Zr-Ti compound ZrTi3 [Pmmn, #59], (100) facet by r²SCAN => surface energy γ 1.95 J m-2
SnTe3O8 [Ia-3, #206] by r²SCAN => energy of the next band above the CBM at the same k-point, relative to the CBM 0.45 eV, minimum VB1–VB2 splitting over states near the VBM 0.00 eV, effective hole mass mh* along the direction of smallest mass 12.09 m₀, hole effective mass in the heaviest direction 12.09 m₀, energy separation between the VBM and the opposite-spin valence band edge 0.00 eV, splitting between the top two valence bands at the VBM 0.00 eV
silver palladium platinum sulfide (Ag2PdPtS4) [Pbam, #55], (100) facet by r²SCAN => surface energy γ 0.58 J m-2
CuMgVO4(OH) [P212121, #19] by r²SCAN => ΔEf -2.00 eV/atom
Nb5C4N [I4/m] by r²SCAN => crystallographic density Dx 7.83 g/cm³, energy above the lowest-energy combination of other phases 30 meV atom⁻¹, energy of cohesion 7.49 eV/atom, DOS(EF) 0.37 per eV per atom
magnesium dimolybdate [P21/c, #14] by HSE06 => magnetic moment 0.00 Bohr magnetons per atom
MoB2S4 [P-3m1] by r²SCAN+rVV10 => crystallographic density Dx 3.74 g/cm³, energy above the lowest-energy combination of other phases 14 meV atom⁻¹, energy of cohesion 5.11 eV/atom
YBiSb2O8 [P2/c, #13] by r²SCAN => shear modulus μ 44 GPa, E 108 GPa
SrWON2 [Cc] by HSE06 => computed direct gap Eg^dir 1.66 eV
KMgAsO4 [P63, #173] by r²SCAN => ΔEf -2.13 eV/atom
molybdenum trioxide [Pc, #7], temperature: 900, bands: hse06, carriers: electrons, doping: 19 by r²SCAN's bands fitted to HSE06's (with spin-orbit coupling) => band gap used in the calculation (HSE06 with spin-orbit coupling) 3.27 eV
Sc4NbV3Ir8Sb8 [P-4, #81] by r²SCAN => average volume per atom 19.7 Å³ per atom
NaMg5B10C2 [Amm2, #38] by r²SCAN => magnetic moment 0.00 Bohr magnetons per atom
hafnium iodide (HfI2) [P63/mmc, #194], temperature: 600, bands: hse06, carriers: electrons, doping: 19 by strained cells' stresses (r²SCAN+D4) => longitudinal modulus used as AMSET input 53 GPa
Pd2B2O5 [Pmma] by r²SCAN => ΔEf -1.46 eV/atom
CsW(O2)F5 [C2] by the Bethe-Salpeter equation for an X-ray absorption spectrum (on r²SCAN's bands) => BSE-calculated cross-section σ at the first peak of the oxygen K-edge NEXAFS spectrum 5.98 Mb
Heusler Ni2ZrAl, (111) facet, spin-paired calculation by r²SCAN => surface energy γ 2.09 J m-2
Sr3ON4 [I4/mmm, #139], (110) facet by r²SCAN+rVV10 => surface energy γ 0.60 J m-2
HfNb12O29 [I-4m2], wavelength: 633, thickness: 10 by r²SCAN => a* 3, b* value -10, chroma C* 11, fraction of incident solar radiation absorbed by a flat surface 66 %, daylight transmittance at a film thickness of 10 nm 89 %, width of the energy window where the principal components of Re ε differ in sign 1.18 eV
lithium zirconium tantalum nitride (LiZr3TaN6) [C2, #5], (11-1) facet by r²SCAN => surface energy γ 1.11 J m-2
L10 PtHg, (111) facet by r²SCAN => WF 4.49 eV
cobalt boride (Co5B16) [Pmma, #51], (001) facet, spin-paired calculation by r²SCAN => surface energy γ 2.62 J m-2
ScSbO4 [Cmmm], temperature: 300 by Boltzmann equation in r²SCAN => directionally averaged lattice thermal conductivity κL at 300 K from the r2SCAN phonon BTE 34.43 W/mK, lowest principal lattice thermal conductivity at 300 K from the phonon Boltzmann equation with r2SCAN force constants 20.12 W/mK, highest-to-lowest directional ratio of lattice thermal conductivity κl at 300 K obtained by solving the BTE with r2SCAN force constants 2.61, mean relative phonon linewidth at 300 K (BTE, r2SCAN) 0.94 %, fraction of the phonon thermal conductivity carried by interband tunneling at 300 K (r2SCAN BTE) 0.77 %
palladium gold oxide (Pd7Au2O10) [I41, #80] by r²SCAN => crystallographic density Dx 8.69 g/cm³, energy above the lowest-energy combination of other phases 34 meV atom⁻¹, energy of cohesion 3.80 eV/atom, DOS(EF) 0.09 per eV per atom
hafnium titanium tantalum nitride (Hf3Ti2TaN6) [P-6m2, #187] by r²SCAN => crystallographic density Dx 11.54 g/cm³, energy above the lowest-energy combination of other phases 66 meV atom⁻¹, energy of cohesion 7.20 eV/atom, DOS(EF) 0.44 per eV per atom
Na2BiInSe4 [P2/c] by r²SCAN => ε∞ 10.70, lowest optical phonon frequency -60 1/cm, frequency of the highest optical mode at the Γ point (LO–TO splitting included) 222 1/cm, maximum refractive index n over all polarization directions 3.44, ⟨Z*⟩(In) 5.33 e
magnesium zinc fluoride (Mg2ZnF6) [Cmmm, #65] by r²SCAN => average volume per atom 11.1 Å³ per atom
V3Ni2SiO [Fd-3m] by r²SCAN, harmonic => lowest zone-center optical phonon frequency from r2SCAN (imaginary modes shown as negative) 159 1/cm, frequency of the top phonon branch at Γ at the r2SCAN level, ignoring LO-TO splitting 526 1/cm, ω_min at cell-doubling q-points (r2SCAN, negative if imaginary) 107 1/cm, phonon ω_min (r2SCAN, negative if imaginary, else 0) 0 1/cm, ω_max (r2SCAN) 526 1/cm, centre of gravity of the r²SCAN vibrational density of states 283 1/cm
NaCa2Lu2AsS4 [C2/m, #12], (31-2) facet by r²SCAN => IP 4.16 eV
Be2PtS3 [P-4m2] by G0W0@r²SCAN => computed minimum direct gap minus fundamental gap from G0W0, excluding exciton binding 0.31 eV
Tm-Mg-Ga compound TmMgGa [P-62m, #189] by r²SCAN => average volume per atom 21.6 Å³ per atom [lab value: volume = 21.75 Å³/atom (diffraction)]
MoBO3 [P-62c, #190] by r²SCAN => largest atomic magnetic moment 1.47 Bohr magnetons, magnetic polarization J 0.00 T, magnetic energy difference ΔE = E_other − EFM (lowest-energy other order) -141 meV per magnetic atom